Computed values

triclinic Cu5O8V2 (P-1); r2SCANh; calculated bandgap: 0.79 eV
KGeB3 (R-3m); DD-r2SCANH with spin-orbit coupling; energy by which the lowest direct gap exceeds the band gap with the DD-r2SCANH functional: 0.22 eV
trigonal BeGa4MgMn2Mo3O16 (P3m1); HSE; heat of formation: -2.10 eV per atom
tetragonal HgLi2SnTe4 (I-42m), temperature: 600, bands: hse06, carriers: electrons, doping: 19; strained cells' levels (r2SCAN, without spin-orbit coupling); electron deformation potential: 1.8 eV
orthorhombic ordered K0.5Na0.5GaSb4 (Pmn2_1); r2SCAN+rVV10; net magnetic moment μ: 0.00 μB per atom
rhombohedral Gd2O3 (gadolinium sesquioxide) (R-3c); r²SCAN; B_0: 137 GPa; vs measured: Gd2O3 (Ia-3): bulk modulus 134 GPa (powder, equation of state)
ferroelectric lithium metaniobate (R3c); r²SCAN; maximum thickness-mode coupling k_t² for longitudinal bulk acoustic waves: 28.5 %; maximum longitudinal piezoelectric strain coefficient: 42.5 pC/N; maximum longitudinal piezoelectric stress coefficient: 4.76 C/m²; maximum effective transverse piezoelectric coefficient e31,f: 4.56 C/m²; maximum piezoelectric voltage constant g_33: 75.5 mV m/N; (e31,f²/ε)_max: 48.4 GPa
tetragonal AlBiSe4Zn (P4/nnc); HSE; calculated minimum direct band gap: 1.36 eV